First-principles data

Mg3Zr4N7 (Cmmm, orthorhombic)
functional: r²SCAN+rVV10, from the optical spectrum
Drude plasma energy ħω_p: 2.99 eV

PdCr2F8 (P-1), temperature: 300
functional: Boltzmann equation in the hybrid HSE06
remark: without scattering by spins
orientationally averaged κ_ph at T = 300 K from the BTE with HSE06 force constants: 5.88 W/m-K
HSE06 lattice thermal conductivity along the least conductive direction at 300 K: 3.43 W/m-K
κ_lat anisotropy (most conductive over least conductive direction) at T = 300 K in HSE06: 2.1

V2SiB2O10 (C2, monoclinic)
functional: r²SCAN+U
crystal density: 2.45 g/cm3
decomposition energy ΔE_d (compound minus competing phases): 25 meV/atom

YSc2P2S (Immm, orthorhombic)
functional: PBEsol
mean atomic volume: 19.1 Å3/atom

Li4RhPd6P6 (Im-3m, cubic)
functional: r2SCAN
calculated band gap: 0.00 eV

Cu(CO)(BF4) (R3m, rhombohedral), (01-15)-oriented surface
functional: r²SCAN+U+rVV10
E_surf: 0.19 J/m²

Mg2Ni4SiO8 (I4/mmm, tetragonal)
functional: r²SCAN+U
largest atomic magnetic moment: 1.66 Bohr magnetons
saturation magnetization: 0.00 T
energy of the lowest non-ferromagnetic order relative to the ferromagnetic state: -106 meV per magnetic atom

NaCuO (I4/mmm, tetragonal)
functional: r²SCAN+U
total magnetic moment per atom: 0.00 μB per atom

Sr4SbNSe (I4mm)
functional: HSE06
mean atomic volume: 29.9 Å3/atom

YScZnC2 (I4mm, tetragonal), temperature: 300
functional: Boltzmann equation in PET-MAD, on a structure that the potential relaxed and DFT didn't
mean lattice thermal conductivity κ_L at 300 K (BTE, machine learning potential): 8.73 W/m-K
largest principal value of the lattice thermal conductivity tensor at 300 K (machine learning interatomic potential, phonon BTE): 9.16 W/m-K
lowest directional lattice thermal conductivity at 300 K from the Boltzmann transport equation with a machine-learning interatomic potential: 7.87 W/m-K
highest-to-lowest directional ratio of lattice thermal conductivity κ_l at 300 K obtained by solving the BTE with a machine learning potential (MLP): 1.16
average isotopically pure lattice thermal conductivity at 300 K (BTE, machine-learning potential): 9.01 W/m-K
mean relative phonon linewidth at 300 K (BTE, machine-learning potential): 1.82 %

Er2SnS5 (Imm2)
functional: HSE06
remark: 4f levels left out
calculated smallest valence-to-conduction band separation at the same k-point: 2.53 eV

HgZnGeTe4 (I-4, tetragonal), temperature: 300
functional: derived from AMSET without the carriers' screening of phonons (r²SCAN's bands fitted to HSE06's, with spin-orbit coupling), and from the phonons' Boltzmann equation (r²SCAN+rVV10)
ZT_max (n-type, T = 600 K, κ_ph scaled from 300 K): 0.74

Cu2WO4 (P-1, triclinic)
functional: HSE06
calculated band gap: 2.35 eV
experiment: Cu2WO4 (P1): band gap 1.97 eV (powder, diffuse reflectance)

MnFeCo2(110) surface (Fm-3m, cubic)
functional: r2SCAN
E_surf: 2.58 J/m²

TlBiO2 (Pm, monoclinic)
functional: r2SCAN
ΔH_f: -0.98 eV/atom

Ti4TaN5(10-17) surface (P6_3/mmc, hexagonal)
functional: r2SCAN
E_surf: 2.23 J/m²